Simulation summary

orthorhombic NiV2O6 in Amm2, #38 | r2SCAN+U | ΔEf: -2.01 eV per atom
tetragonal Pd2Pt5Cu in I4/mmm, #139 | DFT (r2SCAN) | average Bader charge of Pd: 0.11 e | average Bader charge of Pt: -0.14 e | average Bader charge of Cu: 0.50 e
triclinic GaAtBr in P1, #1 | r2SCAN+SOC | spin splitting of the valence band: 200 meV | energy separation of the spin-split conduction bands: 210 meV
trigonal SrMgPt2Ge2 in P-3m1, #164 | DFT (r2SCAN) | closest Pt–Ge contact distance: 2.51 Å | closest Mg–Pt contact distance: 2.84 Å | closest Sr–Ge contact distance: 3.35 Å
tetragonal KRaBiO4 in I4mm, #107 | hybrid DFT (HSE06) | theoretical lowest direct bandgap: 2.74 eV | theoretical SOC-corrected band gap: 2.29 eV | theoretical lowest direct energy gap with spin–orbit effects: 2.62 eV
rhombohedral SrIr6In12 in R-3m, #166 | DFT (r2SCAN) | reflectivity at 450 nm: 47 % | reflectivity at 550 nm: 49 % | reflectivity at 633 nm: 52 % | reflectivity at 650 nm: 52 %
CaZnBi2 in I4/mmm | r2SCAN+rVV10 | closest Zn–Bi contact distance: 2.86 Å | shortest Bi–Bi distance: 3.16 Å | closest Ca–Bi contact distance: 3.33 Å
cubic Ra2CrUO6 in Fm-3m, #225 | hybrid DFT (HSE06) | theoretical bandgap energy: 3.90 eV
monoclinic Hf2CoNi6 in C2/m, #12 | DFT (r2SCAN) | ρλ along the worst axis: 14.2 ×10⁻¹⁶ Ω m² | transport spin polarisation: 11 %
CaNiGa in Pnma | DFT (r2SCAN) | cell volume per atom: 18.2 Å³/atom
monoclinic C12H8O2N4 in C2/m, #12 | r2SCAN+rVV10 shifted to the HSE06 gap | index of refraction for b-polarized light (589 nm): 1.64 | refractive index at 589 nm normal to the bc plane: 2.03 | refractive index along the c axis at 589 nm: 2.97
orthorhombic Li2LaTcN4 in Pmn21, #31 | DFT (r2SCAN) | electron effective mass me* along the a direction: 2.0 m_0 | electron effective mass me* along the c direction: 2.3 m_0 | electron m* (∥ b): 5.3 m_0
orthorhombic Zr2BN in Cmcm, #63 | DFT (r2SCAN) (remark: metallic, and in good metals electrons carry most of the heat) | bulk/shear modulus ratio: 1.62 | longitudinal sound velocity: 7.58 km/s | shear wave velocity: 4.41 km/s | average sound speed v_avg: 4.90 km/s | Debye temp.: 622 K | κL,min: 1.7 W m-1 K-1
orthorhombic Sc4Se2S in Cmmm, #65 | DFT (r2SCAN) | closest Sc–S contact distance: 2.56 Å | closest Sc–Se contact distance: 2.64 Å
orthorhombic LuFeO3 in Pnma, #62 | r2SCAN+U | maximum spin moment within an atomic sphere: 3.93 μ_B | avg. spin splitting (VBM − 1 eV to VBM): 0.024 eV | avg. spin splitting (CBM to CBM + 1 eV): 0.006 eV | energy difference E_non-AM − EAM between the most stable non-altermagnetic and altermagnetic orders: 26 meV per magnetic atom; vs expt.: LuFeO3 (P63cm): ordered moment = 2.84 μB (for Fe, at 6 K, by neutron diffraction, on a bulk sol-gel sample)
orthorhombic TcP3 in Pnma, #62 | DFT (r2SCAN) | average Bader charge of Tc: 0.45 e | average Bader charge of P: -0.15 e
tetragonal BaCa2MgPt in P4/mmm, #123 | DFT (r2SCAN) | ratio of absorption cross-section to particle volume for a small sphere suspended in water at wavelengths of 400 to 700 nm: 33 μm²/μm³ | ratio of absorption cross-section to particle volume for a small sphere suspended in water at wavelengths of 700 to 1350 nm: 7.6 μm²/μm³
orthorhombic La12MgNi5 in Immm, #71 | DFT (r2SCAN) | cell volume per atom: 29.3 Å³/atom
orthorhombic YNiIr2Si2 in Imma, #74 | DFT (r2SCAN) | Y-4d N(EF) per eV per Y atom: 0.27 | Ni-3d N(EF) per eV per Ni atom: 0.52 | Ir-5d N(EF) per eV per Ir atom: 0.27 | Si-3p N(EF) per eV per Si atom: 0.15
monoclinic Ag5F8 in C2/m, #12 | DFT (r2SCAN) | cell volume per atom: 15.4 Å³/atom
ScFePH in P4/nmm | DFT (r2SCAN) | Drude plasma frequency: 1.78 eV | square root of the mean-square Fermi velocity: 2.93 ×10⁵ m/s | electrical resistivity times electron MFP: 48.8 ×10⁻¹⁶ Ω m² | lowest plasma frequency ωp: 1.66 eV | largest principal plasma frequency: 1.83 eV | electrical resistivity times electron mean free path (ρ·λ) for transport along the best axis: 45.5 ×10⁻¹⁶ Ω m²
monoclinic Au5Zn7 in C2/m, #12 | DFT (r2SCAN) | average Bader charge of Au: -0.73 e | average Bader charge of Zn: 0.52 e
tetragonal ordered RhIn0.75Ga0.25 in P4/mmm, #123 | DFT (r2SCAN) | DOS at the Fermi level: 0.29 per eV per atom
triclinic C32H32CuN2O10 in P-1, #2 | r2SCAN+rVV10 shifted to the HSE06 gap | E_onset (direct absorption, α = 1/μm): 3.82 eV | theoretical blueshift of the absorption onset from the bandgap: 0.82 eV | E_onset (direct absorption, α = 10/μm): 4.04 eV | direct contribution to the absorption coefficient at 589 nm: 0.00 per μm | η_max of an ideal 0.5 μm thick solar cell (direct transitions only): 0.5 %